| crystal | space group | system | method | remark | result | experiment |
|---|---|---|---|---|---|---|
| orthorhombic ZnSn3O4 | Pmm2 | - | rVV10 | without LO-TO splitting | highest optical phonon frequency at Γ 509 cm⁻¹ | - |
| InGaSb2 | C222 | - | MACE-MPA-0 (machine-learned potential) | - | ΔHf 0.0 eV per atom | - |
| Cu3Sn | Pm-3m | - | optB88-vdW | without LO-TO splitting | highest optical phonon frequency at Γ 186 cm⁻¹ | - |
| tetragonal In2Al3P5 | I-4m2 | 1 GPa | LDA | - | lowest q = 0 optical phonon frequency ν_opt (minus sign if imaginary) 57.20 cm⁻¹ | - |
| rhombohedral MgCN2 (magnesium cyanamide) | R-3m | +2% (0001) biaxial strain, out-of-plane dimension fixed | LDA | - | E_strain 5.202 meV per atom; average in-plane normal stress (+ tensile, − compressive) 3.751 GPa | - |
| Ni2In-type magnesium stannide | - | - | TM | - | DOS within ~0.2 eV of EF 0.407 states/eV per atom | - |
| trigonal InSnSb | P3m1 | - | HSEsol | - | V/N 28 Å^3/atom | - |
| orthorhombic MoPt | Pmma | uniaxial strain ∥ [001]: +1% | HSE06 | - | V/N 15 Å^3/atom | - |
| orthorhombic Rb2TlSbO4 | Imm2 | - | MACE-MPA-0 (machine-learned potential) | - | lowest q = 0 optical phonon frequency ν_opt (minus sign if imaginary) -69.26 cm⁻¹ | - |
| CuBi2F8 | C2/m | - | MGGAC | - | highest spin moment of any atom 0.826 μB | - |
| monoclinic CdHg2S3 | Cc | - | LDA | doubtful: it includes the strain energy of another functional's geometry | ΔHf -0.5 eV per atom | - |
| 2H-aluminum nitride | - | -0.75% (11-20) biaxial strain | HSE06+BSE | - | refractive index n at 589 nm with electron-hole interaction 2.204 | unstrained AlN (P63mc): refractive index 2.11 (at 1550 nm, 300 K) |
| cubic MgTe (magnesium telluride) | F-43m | - | PET-MAD-S 1.6 (machine-learned potential) | - | mean κ_lat (T = 300 K) 17.10 W m-1 K-1; isotopically pure lattice thermal conductivity κ_pure at 300 K, averaged over x, y and z 17.97 W m-1 K-1 | - |
| orthorhombic Ca2CdO3 | Immm | - | mTASK | doubtful | hole conductivity effective mass (directional harmonic mean) 1.196 m_e | - |
| Hf2ZnGa3 | R-3m | - | r2SCAN+SOC | - | V/N 16 Å^3/atom | - |
| orthorhombic K3H2F | Immm | 4.5 GPa | SevenNet-l3i5 (machine-learned potential) | - | V/N 19 Å^3/atom | - |
| ZrS2 | Pbca | - | PBEsol | - | V/N 19 Å^3/atom | - |
| In4AlP4Sb | Imm2 | - | PBEsol | - | lowest q = 0 optical phonon frequency ν_opt (minus sign if imaginary) 34.91 cm⁻¹; mean κ_lat (T = 300 K) 10.73 W m-1 K-1; isotopically pure lattice thermal conductivity κ_pure at 300 K, averaged over x, y and z 10.77 W m-1 K-1 | - |
| BaMgCu | P4/nmm | on the lattice of BaMgAu | r2SCAN | - | lowest q = 0 optical phonon frequency ν_opt (minus sign if imaginary) 46.28 cm⁻¹ | - |
| rhombohedral MgCd2CuO4 | R3m | - | PET-OMat-S (machine-learned potential) | without LO-TO splitting | highest optical phonon frequency at Γ 560 cm⁻¹ | - |
| anticotunnite lithium oxide | - | +2.4% (001) biaxial strain | rigid-ion Morse (force field) | - | V/N 8 Å^3/atom | unstrained Li2O (Fm-3m): volume 8.26 Å³/atom (diffraction) |
| rhombohedral Na4BaSb2 | R-3m | - | r2SCAN | - | theoretical smallest direct gap 1.375 eV | - |
| RbCd4P2As | R-3m | +0.5% biaxial strain in the (0001) plane | BEEF-vdW | - | theoretical band gap 0.0 eV | - |
| KCdI2Br | P4/mmm | - | HSE06 | - | theoretical band gap 0.9 eV | - |